Simulation summary

Calculations on WMnNiAl (F4̄3m) with PET-OMat-S (machine-learned potential) yield a volume per atom of 12.9 Å³/atom. With PET-OMAD-S (machine-learned potential), we obtain for L12 Pt3In (Pm-3m) a volume per atom of 15.9 Å³/atom. As measured, Pt3In (Pm-3m) has a volume of 15.86 Å³/atom (diffraction). With r2SCAN meta-GGA, we obtain for Pb₃Zn₂SeTe₄ (R3m) a volume per atom of 36.8 Å³/atom. Calculations on Ga₃AlNAs₃ (Pm) (under biaxial strain of +0.5% in the (001) plane) with HSE06 hybrid DFT yield a volume per atom of 19.3 Å³/atom. Calculations on CsHgInF₆ (P312) with DFT (PBEsol) yield a volume per atom of 21.3 Å³/atom. With HISS+SOC, we obtain for W₂Cu (P3̄m1) a volume per atom of 14.7 Å³/atom. Calculations on Sc₃As₂Se (Immm) with DFT (PBEsol) yield a volume per atom of 19.8 Å³/atom. Calculations on PdCu₃ (Pmm2) with AM05 yield a volume per atom of 12.3 Å³/atom. In experiments on PdCu3 (P4/mmm), the volume is 12.50 Å³/atom (diffraction). Calculations on LaAg₂Al₂ (I4/mmm) (at 3 GPa) with r2SCAN meta-GGA yield a volume per atom of 20.8 Å³/atom. Calculations on ordered Mg₀.₄Cd₀.₂Zn₀.₄Se (I4̄m2) with optB86b-vdW yield a volume per atom of 25.5 Å³/atom. Calculations on Pd₂AuZn₃ (P4/mmm) (under biaxial strain of +1% in the (001) plane) with optB86b-vdW yield a volume per atom of 14.7 Å³/atom. With GFN1-xTB (tight binding), we obtain for ordered GaP₀.₂₅As₀.₅Sb₀.₂₅ (R3m) a volume per atom of 24.8 Å³/atom. Calculations on TaWGeSi₃ (P4mm) with HSE06 hybrid DFT yield a volume per atom of 14.3 Å³/atom. With optB86b-vdW, we obtain for PtCu3Al4 (P4/mmm) a volume per atom of 13.7 Å³/atom. With r2SCAN meta-GGA, we obtain for CmNi₂ (Fd3̄m) a volume per atom of 15.2 Å³/atom. Calculations on Cs2ThBr3Cl2I (Fmm2) with r2SCAN meta-GGA yield a volume per atom of 40.8 Å³/atom. Calculations on TiRuCN (Pmm2) with r2SCAN meta-GGA yield a volume per atom of 9.8 Å³/atom. Calculations on B2 CoAl (Pm3̄m) (under biaxial strain of +1% in the (111) plane) with AM05 yield a volume per atom of 11.4 Å³/atom. With SCAN+rVV10, we obtain for Bi2Se3 (P21/m) a volume per atom of 30.4 Å³/atom. In experiments on Bi2Se3 (R-3m), the volume is 28.38 Å³/atom (diffraction). With PET-OMat-S+D3(BJ) (machine-learned potential), we obtain for LiTiRuSb (F4̄3m) a volume per atom of 14.8 Å³/atom. Calculations on HfZr₂Pt₃Ga₃ (Amm2) with DFT (PBEsol) yield a volume per atom of 17.2 Å³/atom. Calculations on CoNiAl₂ (P4/mmm) with SevenNet-0 (machine-learned potential) yield a volume per atom of 11.8 Å³/atom. With PBE0, we obtain for RbKNaBi (F4̄3m) a volume per atom of 36.5 Å³/atom. Calculations on Ge₃STe₂ (Cm) with r2SCAN+rVV10 yield a volume per atom of 25.1 Å³/atom.